Simulation summary

hexagonal perovskite Ba<sub>3</sub>MgSb<sub>2</sub>O<sub>9</sub>; r2SCAN; electronic dielectric constant 3.68
defect chalcopyrite HgIn<sub>2</sub>Te<sub>4</sub> (I-4, tetragonal); r2SCAN; cell length a 6.354 Å; lattice parameter c 12.568 Å; vs expt.: a = 6.186, c = 12.37 Å (defect chalcopyrite, 298 K, structure assignment marked uncertain)
2-MnP<sub>4</sub> (P-1, triclinic); revPBE+D3; E<sub>form</sub> -0.51 eV per atom
RhGa<sub>3</sub> (P4<sub>2</sub>/mnm, tetragonal); BLYP; atomic volume 19.3 A^3/atom; vs expt.: RhGa3 (Cmc21): volume 15.56 Å³/atom (diffraction)
C16 Zr2Ni (I4/mcm); rev-vdW-DF2; compression modulus 126 GPa; vs expt.: bulk modulus 119 GPa (CuAl2 (C16) type, extrapolated to 0 K)
Cr<sub>2</sub>(SO<sub>4</sub>)<sub>3</sub> (R-3, rhombohedral); r²SCANh; atomic volume 12.4 A^3/atom; vs expt.: volume 12.30 Å³/atom (diffraction)
YGa<sub>2</sub> (P6/mmm, hexagonal); r²SCAN0; atomic volume 20.8 A^3/atom; vs expt.: volume 21.05 Å³/atom (diffraction)
Cs<sub>2</sub>AgBiCl<sub>6</sub> double perovskite; rev-vdW-DF2; cell length a 10.771 Å; vs expt.: a = 10.793 Å (293 K, diffraction)
full-Heusler Rh<sub>2</sub>MnSn; LDA; atomic volume 14.4 A^3/atom; vs expt.: volume 15.27 Å³/atom (diffraction)
Cd<sub>4</sub>As<sub>2</sub>I<sub>3</sub> (Pa-3, cubic); PBEsol; atomic volume 30.2 A^3/atom; vs expt.: volume 30.46 Å³/atom (diffraction)
CdSb (Pbca); HSE06; atomic volume 29.4 A^3/atom; vs expt.: volume 28.46 Å³/atom (diffraction)
cubic GeTe (Fm-3m); PBEsol; E<sub>form</sub> -0.09 eV per atom; vs expt.: GeTe (R3m): formation enthalpy -7.8 kcal/mol (298 K)
T1-Mo<sub>5</sub>Si<sub>3</sub>; HSE06; cell length a 9.604 Å; lattice parameter c 4.865 Å; vs expt.: a = 9.59, c = 4.87 Å (D8m)
rocksalt EuSe; vdW-DF-cx (remark: the same as without the splitting, since it is a metal in vdW-DF-cx); maximum Gamma-point phonon wavenumber with the LO-TO correction 150 cm-1; vs expt.: zone-centre LO phonon 182 cm⁻¹ (face centered cubic)
rocksalt HfN; vdW-DF-cx; cell length a 4.511 Å; vs expt.: a = 4.524 Å (B1 (NaCl))
zircon LuVO<sub>4</sub>; PET-MAD, harmonic, on a structure that the potential relaxed and DFT didn't (remark: without LO-TO splitting); maximum zone-center phonon frequency (no LO-TO splitting) 886 cm-1; vs expt.: highest zone-centre phonon 901 cm⁻¹ (Raman)
9R-BaRuO<sub>3</sub>; PBE0; spin magnetic moment of Ru 1.05 Bohr magnetons
Ti<sub>3</sub>SiC<sub>2</sub> MAX phase; vdW-DF3-opt2; G<sub>iso</sub> 144 GPa; effective isotropic Young modulus Y 346 GPa; orientation-averaged Poisson's ratio 0.199; c<sub>11</sub> 375 GPa; c<sub>12</sub> 91.9 GPa; c<sub>13</sub> 107 GPa; vs expt.: shear modulus 142 GPa (polycrystal), Young's modulus 322 GPa (298 K, ultrasonic sound velocities), Poisson's ratio 0.2 (polycrystal)
beta-RuP<sub>4</sub> (P-1, triclinic); LAK; atomic volume 16.1 A^3/atom; vs expt.: volume 15.44 Å³/atom (diffraction)
orthorhombic YF<sub>3</sub>; vdW-DF3-opt2; calculated band gap 7.87 eV
IrGe (Pnma, orthorhombic); BEEF-vdW; atomic volume 16.2 A^3/atom; vs expt.: volume 15.37 Å³/atom (diffraction)
rutile SnO<sub>2</sub> (P4<sub>2</sub>/mnm, tetragonal), geometry optimized with r2SCAN; r²SCAN with independent particles and G0W0's gap, at long wavelengths; RI 1.91; refractive index anisotropy (Δn) 0.0772; vs expt.: refractive index 1.997 (tetragonal, 293 K), size of the birefringence 0.097 (cassiterite (rutile), at 589 nm)
skutterudite CeOs<sub>4</sub>P<sub>12</sub>; BLYP; compression modulus 144 GPa; vs expt.: bulk modulus 150 GPa (filled skutterudite, LaFe4P12 type, x-ray diffraction)
chalcopyrite AgFeSe2 (I-42d); MS2; E<sub>form</sub> -0.11 eV per atom
wurtzite ZnO, geometry optimized with r2SCAN; HSE06; calculated band gap 2.53 eV; vs expt.: band gap 3.2 eV (bulk)
AlB2-type CrB2 (P6/mmm); PBE+D3 (remark: in its own antiferromagnetic order); net magnetic moment μ 0.00 Bohr magnetons per atom
Na<sub>2</sub>W<sub>2</sub>O<sub>7</sub> (Cmce, orthorhombic); BLYP; static k value 9.7; vs expt.: static permittivity 8.1 (ceramic, microwave frequency)
NdPt2 (Fd-3m); RPBE; cell length a 7.861 Å; vs expt.: a = 7.694 Å (diffraction)
Y3Ga5O12 (Ia-3d), on the r2SCAN structure; DD-RSH-CAM with spin-orbit coupling; calculated band gap 6.78 eV; vs expt.: optical gap 5.5 eV (295 K, absorption onset)
NaVSi<sub>2</sub>O<sub>6</sub> (C2/c, monoclinic); BLYP; E<sub>form</sub> -2.62 eV per atom
Ba<sub>4</sub>B<sub>11</sub>O<sub>20</sub>F (Cmc2<sub>1</sub>, orthorhombic); revPBE; cell length a 19.260 Å; lattice constant b 11.025 Å; lattice parameter c 8.839 Å; vs expt.: a = 18.811, b = 10.715, c = 8.603 Å (296 K, diffraction, on the paper's own axes)
FeSO4 (Pnma); PET-OMATPES (a learned potential that was trained on r²SCAN), at its own relaxed structure and not DFT's; atomic volume 11.7 A^3/atom; vs expt.: volume 11.81 Å³/atom (293 K, diffraction)